DFT results

Within PBEsol, ordered Ge₁.₅Si₁.₅N₄ in P6̄, no. 174 (-1.5% biaxial strain in the (0001) plane) is found to have a volume of 11.2 Å³ per atom. TaN (tantalum nitride) in P6₃mc, no. 186 was studied in PBE, where its volume equals 13.2 Å³ per atom. As measured, TaN (P6/mmm) has a volume of 11.28 Å³/atom (diffraction). Ti5Co11 in P4mm (+1.6% biaxial strain in the (100) plane) was studied in MEAM (force field), where its volume equals 12.1 Å³ per atom. AlB₅Sb₆ in Pm, no. 6 was studied in rev-vdW-DF2, where its volume equals 20.1 Å³ per atom. Within MACE-MPA-0 (machine-learned potential), As₂GeS₂Te₂ in Cm, no. 8 is found to have a volume of 29.1 Å³ per atom. K5NiAs2 in P63/mmc was studied in PBE, where its volume equals 34.0 Å³ per atom. Within LDA, AsGa₃PSb in P3m1, no. 156 (-0.75% biaxial strain in the (0001) plane) is found to have a volume of 22.9 Å³ per atom. As₂GeKNa in Ima2, no. 46 (-1% biaxial strain in the (001) plane) was studied in PET-OMAD-S+D3(BJ) (machine-learned potential), where its volume equals 25.7 Å³ per atom. Within PBEsol, CaCu5-type Cu₅La is found to have a volume of 15.2 Å³ per atom. Within LDA, AsBrTa in P3̄m1, no. 164 is found to have a volume of 19.7 Å³ per atom. ordered Ta₀.₆Nb₀.₄C in C2/m, no. 12 was studied in PBEsol, where its volume equals 11.0 Å³ per atom. Bi₂Sb₂SnTe₇ in P3̄m1, no. 164 (at 1.5 GPa) was studied in PET-OMat-S+D3(BJ) (machine-learned potential), where its volume equals 31.3 Å³ per atom. Within PBE, PtCoTaAs3 in Pmc21 is found to have a volume of 15.9 Å³ per atom. Within PBE, CrLaP₃ in P6₃/mmc, no. 194 is found to have a volume of 17.7 Å³ per atom. Within LDA, ferroelectric orthorhombic hafnium oxide (-0.75% biaxial strain in the (001) plane) is found to have a volume of 10.5 Å³ per atom. Measurements on unstrained HfO2 (P21/c) find a volume of 11.53 Å³/atom (diffraction). PtTe₄V in P2/m, no. 10 was studied in PBE+D3(BJ), where its volume equals 24.7 Å³ per atom. CoNi7Si4 in P-3m1 (at 15 GPa) was studied in GFN1-xTB (tight binding), where its volume equals 10.7 Å³ per atom. Cu₂In₃ in C2/m, no. 12 (at 5 GPa) was studied in PBEsol, where its volume equals 17.8 Å³ per atom. Ir₃Ti₂V in P3m1, no. 156 (at 6 GPa) was studied in LDA, where its volume equals 13.7 Å³ per atom. Within PBE, Ta₂O₅ (tantalum pentoxide) in Cm, no. 8 (-0.8% uniaxial strain along [001]) is found to have a volume of 13.1 Å³ per atom. In the lab, unstrained Ta2O5 (Pmmm) shows a volume of 12.73 Å³/atom (diffraction). Within MACE-MPA-0 (machine-learned potential), Ag₂Cu₃NiSn₂ in Pm, no. 6 is found to have a volume of 15.8 Å³ per atom. AlB2-type vanadium diboride in P6/mmm, no. 191 was studied in LDA, where its volume equals 7.5 Å³ per atom. In the lab, it shows a volume of 7.93 Å³/atom (295 K, diffraction). GeC (germanium carbide) in P6₃/mmc, no. 194 was studied in rev-vdW-DF2, where its volume equals 16.1 Å³ per atom. Within SevenNet-l3i5+D3(BJ) (machine-learned potential), orthorhombic lithium gallium selenide is found to have a volume of 22.9 Å³ per atom. When it is measured, the volume is 22.98 Å³/atom (diffraction). ordered Cd₀.₇₅Hg₀.₂₅Te in P3m1, no. 156 (+1% biaxial strain in the (0001) plane) was studied in Stillinger-Weber (force field), where its volume equals 34.3 Å³ per atom. Within MACE-MPA-0 (machine-learned potential), KYZr2O6 in P4/mmm is found to have a volume of 14.2 Å³ per atom. Within PW91, LaYO₃ (lanthanum yttrium oxide) in P3m1, no. 156 is found to have a volume of 15.2 Å³ per atom. GeSb₂Te₄ (GST124) in R3̄m, no. 166 (+0.5% biaxial strain in the (0001) plane) was studied in WC, where its volume equals 29.7 Å³ per atom. La₂PtS₆Ti in Fm3̄m, no. 225 was studied in r2SCAN, where its volume equals 21.2 Å³ per atom. AlTaO₄ (aluminum tantalate) in Cmc2₁, no. 36 (+1.5% biaxial strain in the (001) plane) was studied in r2SCAN, where its volume equals 12.0 Å³ per atom. When unstrained AlTaO4 (C2/m) is measured, the volume is 11.73 Å³/atom (diffraction). Within EAM (force field), Fe₂Ni₂Pd₃Pt in Amm2, no. 38 is found to have a volume of 13.1 Å³ per atom. monoclinic zirconia was studied in SevenNet-l3i5 (machine-learned potential), where its volume equals 12.2 Å³ per atom. In the lab, ZrO2 (P21/c) shows a volume of 11.72 Å³/atom (diffraction).